Simulation summary

Formula, Symmetry, Method, Calculated band gap [eV], measured
H₄B₂O₄, P2₁/c, vdW-DF3-opt2, 4.6, -
CdCl2-type CoCl₂, -, vdW-DF3-opt2, 0.1, "optical gap 3.35 eV (single crystal, charge-transfer absorption edge)"